Computed values

## KCdTlCl6 in P312
MS-PBEl results
formation energy: -1.10 eV per atom

## YMn2Ge2 in No. 139
r2SCAN results
density of states within about 0.4 eV of the Fermi level: 0.490 states/eV per atom
spin polarisation near the Fermi level: -40.40 %
largest spin moment on one atom: 3.809 μB
expt.: ordered moment 2.23 μB (for Mn, 2 K, neutron powder diffraction)

## GeSe in P3m1
M06-SX results
computed band gap: 0.56 eV
expt.: GeSe (orthorhombic, Pnma): band gap 1.16 eV

## In$_{3}$Al$_{2}$GaSb$_{6}$ in P31m, biaxial ε$_{∥}$ = +1.5%, (0001) plane
r2SCAN results
strain normal to the (0001) plane: -0.646 %

## Sr$_{2}$AsCl in R$\bar{3}$m, biaxial ε$_{∥}$ = +3%, (0001) plane
r2SCAN+rVV10 results
energy relative to the unstrained cell: 11.16 meV/atom
mean in-plane stress, positive in tension: 1.879 GPa

## Mg$_{4}$CdZnO$_{6}$ in P$\bar{3}$m1
vdW-DF3-opt2 results
hole mass (harmonic mean over directions): 1.222 m_e

## HfRuSi in Pnma
r2SCAN results
shear modulus (Hill average): 99.00 GPa
Young's modulus (Hill average): 256.4 GPa
Poisson's ratio (Hill average): 0.295
longitudinal speed of sound in a polycrystal: 5.602 km/s
transverse speed of sound in a polycrystal: 3.022 km/s
elastic Debye temperature: 401.0 K

## ordered Ta$_{0.5}$Nb$_{0.5}$Si$_{0.5}$Ge$_{0.5}$ in Pmm2
HSE03 results
bulk modulus: 180 GPa

## YGeS in P4/nmm
PBEsol results
density of states within about 0.2 eV of the Fermi level: 0.335 states/eV per atom
shear modulus (Hill average): 56.26 GPa
Young's modulus (Hill average): 139.1 GPa
elastic constant C11: 181.5 GPa
elastic constant C12: 61.91 GPa
elastic constant C13: 39.09 GPa

## KMgAgTe$_{2}$ in I$\bar{4}$m2
PET-OMAD-S+D3(BJ) (machine-learned potential) results
formation energy: -0.71 eV per atom

## LaCaAuAg in F$\bar{4}$3m, same cell size and shape as SrCaAuAg
PBEsol results
electron-phonon coupling constant λ: 0.482
electrons' mean free path at 300 K: 5.080 nm

## PbGe$_{3}$Si in Imm2, -3% strain applied along the [010] axis
mBEEF results
density of states within about 0.2 eV of the Fermi level: 0.084 states/eV per atom

## Cu$_{3}$Sn in I4/mmm
r2SCAN results
phonon-limited resistivity at 300 K: 5.7 μΩ cm
expt.: Cu3Sn (Cmcm): resistivity 8.93 μΩ cm (polycrystal, 295 K, van der Pauw)

## Cd4SSe2Te in I-42m
rVV10 results
remark: doubtful: it includes the strain energy of another functional's geometry
formation energy: -0.54 eV per atom

## β-cristobalite AlPO$_{4}$
PBEsol results
remark: without LO-TO splitting
highest zone-center phonon: 1167 cm⁻¹

## Na2ThSb2 in P-3m1
HISS+SOC results
computed band gap: 1.02 eV

## Ba2CdTe2F2 in P-4m2, on the lattice of Ba2ZnTe2F2
r2SCAN results
computed smallest direct gap: 2.327 eV

## PbGe$_{2}$ in P$\bar{3}$m1
r2SCAN results
remark: without LO-TO splitting
highest zone-center phonon: 251 cm⁻¹

## Pb$_{3}$SnS$_{2}$Se$_{2}$ in R$\bar{3}$m
LDA results
volume: 25.3 Å³ per atom

## TeP2O6F2 in P-3, +1% biaxial strain in the (0001) plane
HSE06+D3 results
lattice constant a: 5.265 Å
lattice constant c: 6.728 Å
density: 3.326 g/cm³
mean distance to the nearest neighbour: 1.574 Å
shortest distance from Te to its first shell of neighbours: 2.135 Å
longest distance from Te to its first shell of neighbours: 2.135 Å

## GaAl3N3As in Pm
r2SCAN+D3(BJ) results
volume: 13.0 Å³ per atom

## Ta$_{2}$Ti$_{2}$Ir$_{3}$Rh in Fmmm, same cell size and shape as Ta$_{2}$Mn$_{2}$Ir$_{3}$Rh
PBEsol results
remark: doubtful: it relaxed to a cell whose proportions differ from the given one's by over 8%; without LO-TO splitting
highest zone-center phonon: 315 cm⁻¹

## ordered Cd$_{0.75}$Zn$_{0.25}$S in Pmm2
r2SCAN results
volume: 23.8 Å³ per atom

## Co2P2O7 in C2/m
HSE06 results
largest spin moment on one atom: 2.733 μB

## MgZnCuInS$_{4}$ in I$\bar{4}$
HSE06 results
computed smallest direct gap: 2.247 eV

## Ti$_{4}$V$_{4}$C$_{3}$N in I4mm
LDA results
remark: doubtful: it includes the strain energy of another functional's geometry
formation energy: -0.82 eV per atom

## Ba$_{2}$LaNbO$_{6}$ in I4/m, -0.8% strain applied along the [100] axis
PBEsol results
lowest optical phonon at the zone centre (negative if imaginary): -54.72 cm⁻¹

## CsAcSe$_{2}$ in P6$_{3}$/mmc, same cell size and shape as CsAcS$_{2}$
HSE06 results
computed smallest direct gap: 3.230 eV

## PbGe2Si3N8 in R-3m
r2SCAN results
hole mass (harmonic mean over directions): 0.944 m_e

## RuRh2In in Fm-3m
HSE06 results
computed band gap: 0.00 eV

## LaBiO$_{4}$ in I4$_{1}$/a
DD-r2SCANH results
computed smallest direct gap: 3.338 eV

## YInN$_{2}$ in Pmn2$_{1}$
HSE06 results
computed smallest direct gap: 2.166 eV